DFT results

orthorhombic Ta2O5 [#25], uniaxial strain ∥ [010]: -2.4% / HSEsol / calculated smallest direct gap 4.074 eV [measured: unstrained Ta2O5 (Amm2): band gap = 4.0 eV (powder, diffuse reflectance)]
monoclinic Hg2ZnTe3 [#5], under biaxial strain of +2% in the (100) plane, other dimensions fixed / DFT-PBEsol / calculated smallest direct gap 0.733 eV
monoclinic Ga3PAs2 [#9], +2.25% (010) biaxial strain / GW (G0W0@PBE) / calculated smallest direct gap 1.227 eV
ZnBi2Te4, sheet, lattice fixed to that of MnBi2Te4 / DFT-PBE / calculated smallest direct gap 1.030 eV
Zn2HfSnO6 [R3], +4.5% shear strain between [0001] and [11-20] / DFT (r2SCAN) / calculated smallest direct gap 3.103 eV
trigonal CdZnTe2 [#156] / PBE+D3 / calculated smallest direct gap 0.678 eV
orthorhombic MgZn3O4 [#38], under biaxial strain of -3.6% in the (010) plane, other dimensions fixed / PBE+D3(BJ) / calculated smallest direct gap 1.382 eV [measured: Mg0.25Zn0.75O (alloy, wurtzite, P63mc): band gap = 3.8 eV (film, 300 K, optical absorption)]
tetragonal Sc3In2N5 [#139] / hybrid DFT (HSE06) / calculated smallest direct gap 1.447 eV